Calculated properties

DFT-PBE predicts that Li6SiMoO8 [No. 6] (+1.5% biaxial strain in the (001) plane) has a cell volume per atom of 11.1 Å^3/atom.

DFT-HSE06 gives SnSi3 [No. 160] a computed E_g (direct) of 0.974 eV.

DFT (LDA) gives Ga2AlN3 [No. 156] (at 12 GPa) a computed E_g (direct) of 2.717 eV. Experimentally, Ga2AlN3 (alloy, P63mc) has a band gap of 4.09 eV (film, photoluminescence peak).

DFT-PBEsol predicts that Ti3ReS8 [No. 187] (at 0.5 GPa) has a net spin moment of 0.02 Bohr magnetons per atom.